{"compound": "Bi2 Cl8 Hg3 S2", "space_group": "C2/m, monoclinic", "method": "r2SCAN+D3", "unit-cell parameter a [Å]": 13.025, "b-axis length [Å]": 7.428, "cell parameter along the c axis [Å]": 9.296, "interaxial angle β [degrees]": 117.21, "observed": "a = 12.938, b = 7.383, c = 9.261 Å (on the paper's own axes)"}
{"compound": "Ag2 Nb1 P2 S8", "space_group": "Pnma, orthorhombic", "method": "HSE", "unit-cell parameter a [Å]": 12.512, "b-axis length [Å]": 26.693, "cell parameter along the c axis [Å]": 6.839, "observed": "a = 12.219, b = 26.372, c = 6.752 Å (diffraction, on the paper's own axes)"}